According to r2SCANh, Li2Hf(CN2)3 (space group R-3c) has a calculated smallest direct gap of 3.79 eV, a calculated band gap with SOC of 3.76 eV, a theoretical density of 3.79 g/cc and a formation energy with respect to competing phases of -16 meV atom⁻¹.
According to r2SCAN, Fe2Ge3 (space group P-4c2) has a calculated smallest direct gap of 0.57 eV.
At the r2SCANh level, LuSb3O6 (space group R-3) shows a calculated smallest direct gap of 3.77 eV, a calculated band gap with SOC of 3.60 eV, a theoretical density of 6.61 g/cc and a formation energy with respect to competing phases of 123 meV atom⁻¹.
At the HSE06 level, Si2O3Br2 (space group I213) shows a calculated smallest direct gap of 6.07 eV and a calculated band gap with SOC of 5.86 eV.
According to HSE06, LaY3Rh3PtSbTe3 (space group R3m) has a calculated smallest direct gap of 0.77 eV.
According to HSE06, SrLaO4 (space group Cm) has a calculated smallest direct gap of 2.08 eV.
According to HSE06, ordered ZnSb1.5As0.5 (space group P4_1) has a calculated smallest direct gap of 0.80 eV.
According to HSE06, GaInTe5 (space group I-4) has a calculated smallest direct gap of 1.54 eV.
At the HSE06 level, PbSrBa2Te4 (space group Pmma) shows a calculated smallest direct gap of 2.21 eV.
According to HSE06, wolframite-type gallium tantalate has a calculated smallest direct gap of 5.38 eV.
At the HSE06 level, Na3HTe (space group Pm-3m) shows a calculated smallest direct gap of 3.74 eV.
At the HSE06 level, Sb2TeO8 (space group P2_1/c) shows a calculated smallest direct gap of 2.46 eV.
According to r2SCANh, ScSbS3 (space group Pnma) has a calculated smallest direct gap of 2.23 eV, a calculated band gap with SOC of 1.95 eV, a theoretical density of 3.94 g/cc and a formation energy with respect to competing phases of 51 meV atom⁻¹.
According to r2SCAN+U, In2Cu3LuO6 (space group C2/m) has a calculated smallest direct gap of 1.54 eV and a calculated band gap with SOC of 1.53 eV.
At the r2SCAN+rVV10 level, GaAl3Sb4 (space group P-43m) shows a calculated smallest direct gap of 0.98 eV.
According to HSE06, Hg4ZnBr10 (space group R-3m) has a calculated smallest direct gap of 2.76 eV.
According to HSE06, Bi2AlSr2LiH2 (space group P-4m2) has a calculated smallest direct gap of 1.12 eV, a theoretical density of 5.78 g/cc and a formation energy with respect to competing phases of 1 meV atom⁻¹.
According to HSE06, trirutile magnesium antimonate has a calculated smallest direct gap of 3.30 eV, a calculated band gap with SOC of 3.31 eV, a theoretical density of 6.02 g/cc and a formation energy with respect to competing phases of -141 meV atom⁻¹. When MgSb2O6 (P42/mnm) is measured, the band gap is 4.05 eV (powder, UV-vis diffuse reflectance), the optical gap is 4.3 eV (powder, optical) and the density is 5.7 g/cm³ (bystromite).
At the HSE06 level, Ga2ZnSiAs4 (space group I-42m) shows a calculated smallest direct gap of 1.68 eV.
At the HSE06 level, VW6O12 (space group R3) shows a calculated smallest direct gap of 1.31 eV and a calculated band gap with SOC of 1.15 eV.
At the HSE06 level, YTa3S6 (space group P6322) shows a calculated smallest direct gap of 1.45 eV, a theoretical density of 6.90 g/cc and a formation energy with respect to competing phases of -75 meV atom⁻¹.
According to r2SCANh, orthorhombic CuSrO2 has a calculated smallest direct gap of 2.69 eV, a calculated band gap with SOC of 2.66 eV, a theoretical density of 5.37 g/cc and a formation energy with respect to competing phases of -12 meV atom⁻¹. In experiments on it, the optical gap is 1.42 eV (roughly, for light polarised along the Cu–O chains, at 300 K, by optical absorption and photoreflectance, on a single crystal), the band gap is 1.42 eV (single crystal, 300 K, polarized absorption) and the density is 5.32 g/cm³ (single crystal, X-ray density).
According to HSE06, SnTi2Ca2O8 (space group C2/m) has a calculated smallest direct gap of 4.84 eV.
At the HSE06 level, Au3AsS3 (space group P-3m1) shows a calculated smallest direct gap of 2.52 eV.
At the HSE06 level, MgMnV(BO3)2 (space group Pnn2) shows a calculated smallest direct gap of 3.15 eV.
At the HSE06 level, SmAcBe2O5 (space group P21/c) (remark: 4f levels left out) shows a calculated smallest direct gap of 5.93 eV and a calculated band gap with SOC of 5.89 eV.
At the HSE06 level, YZr2Co2NiSb3 (space group Imm2) shows a calculated smallest direct gap of 1.55 eV.
According to HSE06, ScAlTeO6 (space group P312) has a calculated smallest direct gap of 5.30 eV and a calculated band gap with SOC of 5.18 eV.
At the HSE06 level, calcium metaborate(I) shows a calculated smallest direct gap of 7.21 eV, a theoretical density of 2.67 g/cc and a formation energy with respect to competing phases of 24 meV atom⁻¹. Measurements on it find a density of 2.715 g/cm³ (single crystal, X-ray density, X-ray diffraction).
According to HSE06, BaNb2O6 (barium metaniobate) (space group Pbcn) has a calculated smallest direct gap of 5.10 eV and a calculated band gap with SOC of 5.09 eV. Measurements on BaNb2O6 (C2221) find a band gap of 3.84 eV (powder, diffuse reflectance).
According to r2SCAN+rVV10, Ba2OSe (space group Pnma) has a calculated smallest direct gap of 2.65 eV.
At the HSE06 level, CaThTa2O8 (space group C2) shows a calculated smallest direct gap of 5.97 eV.